Task: estimate the DFT (PBEsol) result for Ti2N2O (Cmc21) (-0.75% biaxial strain in the (010) plane).
Answer: length of lattice vector a 9.949 Å, unit-cell edge length b 6.045 Å, c-axis lattice parameter 5.386 Å, density 2.866 g/cm³, average distance from each atom to its closest neighbor 1.841 Å and shortest O nearest-neighbour distance 1.808 Å

Task: estimate the DFT (PBE) result for Al2AsBi (R3m) (on the lattice of Al2SbBi).
Answer: calculated bandgap energy 0.0 eV

Task: estimate the r2SCAN meta-GGA result for PdPt3GeSi3 (Pm) (+1% biaxial strain in the (010) plane, other dimensions held).
Answer: near-Fermi-level density of states (DOS, window half-width ≈ 0.2 eV) 0.243 states/eV per atom, strain-induced change in total energy 3.477 meV per atom and avg. in-plane stress (+ = tension) 3.619 GPa

Q: What does DFT (PBEsol) give for Ag2NiSn (Pmn21) (-0.8% biaxial strain in the (010) plane)?
A: The volume per atom is 16 Å³/atom.

Task: estimate the DFT (PBEsol) result for Ni5PtGe2Si4 (Pm) (-1.5% biaxial strain in the (010) plane).
Answer: near-Fermi-level density of states (DOS, window half-width ≈ 0.4 eV) 0.279 states/eV per atom and avg. in-plane stress (+ = tension) -3.474 GPa

Q: What does SCAN give for PdNi3 (P6_3/mmc) (remark: doubtful: it includes the strain energy of another functional's geometry)?
A: The relative total energy (Fm-3m phase taken as zero) is -97.52 meV per atom.

Q: What does PET-MAD-S 1.6+D3(BJ) (machine-learned potential) give for Cd3Pb2S4Se (Imm2) (+1.5% biaxial strain in the (001) plane, other dimensions held)?
A: The strain-induced change in total energy is 3.618 meV per atom and the avg. in-plane stress (+ = tension) is 1.292 GPa.

Q: What does LAK give for HfZrCN (Cm)?
A: The near-Fermi-level density of states (DOS, window half-width ≈ 0.2 eV) is 0.220 states/eV per atom.

Q: What does DFT (PBEsol) give for diamond (C) (+2.4% biaxial strain in the (001) plane)?
A: The calculated direct gap E_g,dir is 4.948 eV.
When unstrained C (diamond, Fd-3m) is measured, the smallest direct gap is 7.5 eV (approximate).

Q: What does PET-OMat-S (machine-learned potential) give for CO2 (Fd-3m)?
A: The volume per atom is 11 Å³/atom.
Experiment gives CO2 (Pa-3) a volume of 14.82 Å³/atom (150 K, diffraction).

Q: What does PET-OMat-S (machine-learned potential) give for RbCd4As3 (R-3m) (+2% biaxial strain in the (0001) plane, other dimensions held)?
A: The strain-induced change in total energy is 6.065 meV per atom and the avg. in-plane stress (+ = tension) is 1.638 GPa.

Task: estimate the GW (G0W0@PBE) result for ordered MoSe0.5Te1.5 (P3m1) (remark: doubtful).
Answer: calculated direct gap E_g,dir 1.262 eV

Q: What does SevenNet-0 (machine-learned potential) give for PtRhO4 (Pmmm) (-1.2% biaxial strain in the (001) plane)?
A: The volume per atom is 11 Å³/atom.

Q: What does SevenNet-0 (machine-learned potential) give for cotunnite-type PbF2 (-0.5% biaxial strain in the (010) plane)?
A: The strain-induced change in total energy is 0.170 meV per atom and the avg. in-plane stress (+ = tension) is -0.338 GPa.

Q: What does r2SCAN+rVV10 give for In2B3N3As2 (R3m) (at 1.5 GPa)?
A: The length of lattice vector a is 2.997 Å, the c-axis lattice parameter is 48.79 Å, the density is 5.957 g/cm³, the average distance from each atom to its closest neighbor is 1.814 Å, the shortest B nearest-neighbour distance is 1.497 Å and the longest B bond length in the first coordination shell is 1.810 Å.

Q: What does HSE06@PBE give for ZrHfGe2O8 (I-4) (+1.5% biaxial strain in the (001) plane)?
A: The calculated bandgap energy is 5.8 eV.